Calculated properties

wolframite-type indium vanadate (P2/c), Na_{In} center, 1 out of 4
functional: HSE
remark: doubtful: a hybrid seldom loses a moment, so this one has probably kept a false state from its start
calculated largest energy gap near the Fermi level: 2.098 eV
calculated energy gap between occupied and unoccupied states: 1.406 eV
net magnetic moment of the simulation cell (spin only): 0.000 μB
maximum local spin moment: 0.003 μB

orthorhombic Ca₄NBiSe (Cmcm), neutral V_{Ca} center (site 3 of 3), calculated in a cell of 28 atoms
functional: r²SCAN
calculated largest energy gap near the Fermi level: 1.305 eV
calculated energy gap between occupied and unoccupied states: 0.000 eV

HfSnO4 (Pmn21), N substituting for O (next to 2 Hf and 1 Sn), 6.25% N
functional: mBJ
calculated largest energy gap near the Fermi level: 3.832 eV
calculated energy gap between occupied and unoccupied states: 3.832 eV

monoclinic MoLi₂OF₅ (Cm), neutral Fᵢ center, calculated in a cell of 27 atoms
functional: HSE
remark: doubtful
calculated largest energy gap near the Fermi level: 2.704 eV

orthorhombic ordered In₀.₈₇₅Al₀.₁₂₅P (Fmm2), Te_{P} center (site 4 of 4), with 12.5% tellurium
functional: LDA
calculated largest energy gap near the Fermi level: 0.522 eV
calculated energy gap between occupied and unoccupied states: 0.000 eV

orthorhombic SnMgO₂ (Ama2), N_{O} center (next to 1 Mg and 3 Sn), 1 out of 16
functional: HSE
calculated largest energy gap near the Fermi level: 1.751 eV
calculated energy gap between occupied and unoccupied states: 0.800 eV
net magnetic moment of the simulation cell (spin only): 1 μB
maximum local spin moment: 0.278 μB

tetragonal TiHfN₂O (I4mm), Ga_{Ti} center, 1 out of 5
functional: SOGGA11
calculated largest energy gap near the Fermi level: 1.685 eV
calculated energy gap between occupied and unoccupied states: 0.000 eV

orthorhombic GaLaSe₂ (Pmn2₁), neutral V_{La} center, calculated in a cell of 32 atoms
functional: HSE
calculated largest energy gap near the Fermi level: 1.060 eV
calculated energy gap between occupied and unoccupied states: 0.000 eV

InGa3P2As2 (P3m1), neutral P-on-As antisite (next to 4 Ga), 32-atom cell
functional: PBE0
calculated largest energy gap near the Fermi level: 2.089 eV
calculated energy gap between occupied and unoccupied states: 2.089 eV

tetragonal gadolinium vanadate (GdVO₄) (I4₁/amd)
functional: DD-r2SCANH
calculated largest energy gap near the Fermi level: 5.245 eV
calculated energy gap between occupied and unoccupied states: 5.245 eV
maximum local spin moment: 6.959 μB

N5S5Cl (C2/c), As substituting for N (site 1 of 3), 1 in 20
functional: HSE06+D3(BJ)
calculated largest energy gap near the Fermi level: 2.050 eV
calculated energy gap between occupied and unoccupied states: 2.050 eV

tetragonal NiMg₇O₈ (P4/mmm)
functional: r2SCAN+rVV10
calculated largest energy gap near the Fermi level: 1.259 eV
calculated energy gap between occupied and unoccupied states: 1.259 eV

rhombohedral Ni₂SrAs₂O₈ (R3̄), Cl_{O} center (4-fold site), 1 out of 32
functional: GAM
calculated largest energy gap near the Fermi level: 0.667 eV
calculated energy gap between occupied and unoccupied states: 0.667 eV

monoclinic Al₂GaInS₆ (C2/c)
functional: r²SCAN
calculated largest energy gap near the Fermi level: 1.829 eV
calculated energy gap between occupied and unoccupied states: 1.829 eV

hexagonal ordered In₀.₅Ga₀.₅Se (P6̄m2), neutral V_{In} center (next to 1 In and 3 Se), calculated in a cell of 48 atoms
functional: HSE06+D3(BJ)
remark: doubtful
calculated largest energy gap near the Fermi level: 0.355 eV
net magnetic moment of the simulation cell (spin only): 0.500 μB
maximum local spin moment: 0.036 μB

FeIn2S4 (I-42m), neutral S interstitial, 35-atom cell
functional: PBE0-1/3
remark: doubtful
calculated largest energy gap near the Fermi level: 2.669 eV
calculated energy gap between occupied and unoccupied states: 2.669 eV
observed: undoped FeIn2S4 (alloy, Fd-3m): band gap = 1.38 eV (300 K, optical transmission)

rhombohedral AlGa₆N₇ (R3m)
functional: r²SCAN
calculated largest energy gap near the Fermi level: 2.386 eV
calculated energy gap between occupied and unoccupied states: 2.386 eV

anatase TiO2 (I41/amd), Ge substituting for O, 1 in 20
functional: ωB97X
remark: doubtful
calculated largest energy gap near the Fermi level: 5.512 eV
observed: undoped TiO2 (anatase, I41/amd): band gap = 3.2 eV

cubic nickel orthosilicate (Ni₂SiO₄) (Fd3̄m), Re_{Si} center, 1 out of 8
functional: HSE
remark: doubtful: the cells may be in different spin or electronic states, so their differences needn't come from the stated change
calculated largest energy gap near the Fermi level: 1.750 eV
calculated energy gap between occupied and unoccupied states: 0.891 eV

monoclinic Cd₂Mg₂Se₃Te (Cm), Tl_{Cd} center (next to 4 Se), 1 out of 8
functional: SOGGA
remark: doubtful: the moment doesn't fit the electron count, so bands are partly filled on this k-mesh
calculated largest energy gap near the Fermi level: 0.730 eV
calculated energy gap between occupied and unoccupied states: 0.000 eV

trigonal Zn₂HgS₂Se (P3m1)
functional: RS-DDH
calculated largest energy gap near the Fermi level: 1.625 eV
calculated energy gap between occupied and unoccupied states: 1.625 eV

monoclinic NaAsS₂ (Cc), Cl_{S} center (4-fold site), 1 out of 16
functional: r²SCAN
calculated largest energy gap near the Fermi level: 0.748 eV
calculated energy gap between occupied and unoccupied states: 0.561 eV
observed: undoped NaAsS2 (P21/c): band gap = 2.23 eV

monoclinic RuLaCa₂O₆ (Pc), Cl_{O} center (site 4 of 6), 1 out of 24
functional: HSE
remark: not the ground state; doubtful
calculated largest energy gap near the Fermi level: 1.215 eV

AlB5N6 (P3m1), Ga substituting for B (site 5 of 5), 20% Ga
functional: RS-DDH
calculated largest energy gap near the Fermi level: 4.404 eV
calculated energy gap between occupied and unoccupied states: 4.404 eV